Calculated properties

Task: estimate the DFT-r2SCAN result for MgBe2F6 in C2, monoclinic.
Answer: static dielectric constant κ 4

Q: What does DFT-PBEsol give for CsLi2BN2 in I4/mmm, tetragonal (remark: without LO-TO splitting)?
A: The ω_max(Γ) is 1636 cm-1.

Q: What does r²SCAN+rVV10 give for PrPO4 in I4_1/a, tetragonal (without spin polarization)?
A: The shear modulus of elasticity is 57.9 GPa and the elastic modulus (E) is 155 GPa.
Experimentally, PrPO4 (P21/c) has a shear modulus of 64 GPa (polycrystal) and a Young's modulus of 164 GPa (polycrystal).

Q: What does DFT-r2SCAN give for ThAu2Si2 in I4/mmm, tetragonal?
A: The V/N is 19 Å^3/atom.

Task: estimate the DFT-r2SCAN result for PtAuAl4 in P4/mmm.
Answer: lowest principal plasma energy 7.61 eV, fraction of incident solar radiation absorbed by a flat surface 21 %, −ε1/ε2 at 633 nm 4.05, 633 nm reflectivity 88 % and visible light transmittance of a film 10 nm thick 65 %

Task: estimate the r²SCAN with independent particles and HSE06's gap, at 589 nm result for Na2C2 in I4_1/acd, tetragonal.
Answer: refractive-index anisotropy Δn at 589 nm (when below the direct energy gap) 0.116 and sub-direct-gap refractive index n(589 nm) 1.66

Task: estimate the r²SCAN+rVV10 result for SrPtBr6 in R-3m.
Answer: formation energy per atom -1.1 eV/atom

Q: What does phonons alone in PBEsol, at 300 K give for PtIn in P6/mmm, hexagonal?
A: The electron mean free path at room temperature is 24.6 nm.

Task: estimate the DFT-PBEsol result for KNaSn2O3 in Cm, monoclinic.
Answer: stabilisation energy of the polar phase relative to the non-polar reference 41.4 meV per atom and energy barrier for polarization reversal 41.4 meV per atom

Task: estimate the r²SCAN, from the Fermi surface result for LuCoSi in Pnma, orthorhombic.
Answer: mean plasma energy ħω_p 2.55 eV

Q: What does DFT-r2SCAN give for Li2NbSbO6 in C2, monoclinic?
A: The static dielectric constant κ is 15.

Q: What does r²SCAN+rVV10 give for NaNb2S4 in Pmm2, orthorhombic?
A: The total magnetic moment per atom is 0.0 μ_B/atom.

Q: What does linear response in r²SCAN give for BaPdSi3 in I4mm, tetragonal?
A: The total EPC strength is 0.61.

Task: estimate the DFT-r2SCAN result for ScVNi2P2 in P21/m.
Answer: formation energy per atom -1.0 eV/atom

Task: estimate the r²SCAN+rVV10 result for MgP2O6 in P4_32_12, tetragonal.
Answer: V/N 13 Å^3/atom

Q: What does DFT-r2SCAN give for MgAl2O4 spinel?
A: The density ρ is 3.58 g/cc, the formation energy with respect to competing phases is -41 meV per atom and the crystal binding energy relative to isolated atoms is 6.15 eV/atom.
Measurements on it find a density of 3.58 g/cm³ (spinel) and a cohesive energy of 6.101 eV per atom.

Task: estimate the DFT-r2SCAN result for ScN in P6_3/mmc, hexagonal.
Answer: V/N 11 Å^3/atom
When ScN (Fm-3m) is measured, the volume is 11.39 Å³/atom (diffraction).

Task: estimate the DFT-r2SCAN result for ThB12 in Fm-3m, cubic.
Answer: formation energy per atom -0.3 eV/atom

Q: What does r²SCAN+rVV10 give for Pt2SbTe2 in P6_3/mmc, hexagonal?
A: The plasma frequency maximized over polarization directions is 3.82 eV and the average in-plane plasma frequency is 3.82 eV.

Task: estimate the HSE06+D3 result for WTe2 in P6_3/mmc, hexagonal (remark: without LO-TO splitting).
Answer: ω_max(Γ) 264 cm-1

Task: estimate the r²SCAN+rVV10 result for BaCaCdSb2 in Cmc21 (remark: without LO-TO splitting).
Answer: ω_max(Γ) 219 cm-1

Q: What does HSE06 with spin-orbit coupling give for LaBiO2Te in I4mm, tetragonal?
A: The overall single-axis fraction of the CBM spin texture (HSE06) is 50 %, the difference between the minimum direct gap and the fundamental gap (HSE06+SOC) is 0.16 eV and the valley splitting Δv of the valence band edge at the HSE06 level is 0.000 meV.

Q: What does DFT-HSE06 give for Ga2Te5 in I4/m, tetragonal?
A: The calculated smallest direct gap is 1.55 eV.
Experimentally, Ga2Te5 (I4/m) has a smallest direct gap of 1.36 eV (film, optical absorption corrected for scattering).

Task: estimate the r²SCAN+D4, from the Fermi surface result for TaSeS in P3m1.
Answer: mean plasma energy ħω_p 4.49 eV